Computed values

When Ni3Pt2CoSi6 (space group P4mm) (-0.5% uniaxial strain along [110]) is calculated with LAK, the computed VBM–CBM gap is 0.0 eV.
When C5H12N2S (space group P2_1/c) (at 2 GPa) is calculated with MACE-MPA-0+D3(BJ) (machine-learned potential), the volume per atom is 9 Å^3/atom. In experiments on C5H12N2S (P21/c) at ambient pressure, the volume is 9.82 Å³/atom (293 K, diffraction).
When Pt2Hf2VS10 (space group P-3m1) is calculated with MACE-MPA-0+D3(BJ) (machine-learned potential), the ΔEf is -1.0 eV atom⁻¹.
We ran HSE06 hybrid DFT on NiBiNO (space group P4/nmm) (remark: doubtful: it includes the strain energy of another functional's geometry) and found that its ΔEf is -0.1 eV atom⁻¹.
We ran SevenNet-l3i5 (machine-learned potential) on Al3IrCu2 (space group P4/mmm) (remark: without LO-TO splitting) and found that its top zone-centre optical mode is 374 cm^-1.
We ran HSEsol+SOC on PbSnIn2Au8Sb4 (space group Cmmm) (+1.5% shear strain between [100] and [010]) and found that its density of electronic states g(E) within roughly 0.4 eV on either side of the Fermi level is 0.374 states/eV per atom.
We ran DD-RSH-CAM on PbHgMg4Se4Te2 (space group Cm) (+3% biaxial strain in the (010) plane) and found that its computed VBM–CBM gap is 1.9 eV.
We ran r2SCAN meta-GGA on an ultrathin sheet of neptunium(III) iodide and found that its electron band mass is 1.14 m_0.
We ran GGA-PBEsol on Bi2SeO6 (space group Ccce) and found that its computed VBM–CBM gap is 2.1 eV.
We ran GGA-PBEsol on Ti3Si4C7 (space group R3m) and found that its volume per atom is 11 Å^3/atom.
When TaRuCo (space group P63/mmc) is calculated with r²SCAN-L, the ΔEf is -0.3 eV atom⁻¹.
We ran GGA-PBEsol on MnPbC2O6 (space group R-3m) and found that its highest spin moment of any atom is 4.079 μ_B.